Simulation summary

At the DFT-LDA level, K2Ce(PO4)2 [I4_1/amd] shows a lattice constant a of 6.762 Å and a lattice parameter c of 17.563 Å. Measurements on it find a = 7.032, c = 16.68 Å (diffraction).
According to r2SCAN meta-GGA, spinel ZFO has a lattice constant a of 8.428 Å. Experimentally, it has a = 8.42 Å (H1_1 (spinel type), diffraction).
According to HSE06+D3, double perovskite caesium sodium bismuth chloride has a lattice constant a of 10.753 Å. Measurements on it find a = 10.839 Å (cubic double perovskite, single crystal, 300 K, X-ray diffraction).
At the rev-vdW-DF2 level, Tl2Hg3S4 (thallium mercury sulfide) [C2/c] shows a lattice constant a of 11.681 Å, a lattice parameter b of 6.758 Å, a lattice parameter c of 13.205 Å and an interaxial angle β of 114.86 deg.